How well do first-principles methods describe Sr4Ru3O10 (Cmce)?

Volume. Calculations give 12.81 Å³/atom with r2SCAN meta-GGA. In the lab it is 12.87 Å³/atom (diffraction).

Curie temperature. Calculations give 432 K with r2SCAN meta-GGA. Experiment gives 105 K (by magnetisation measurements).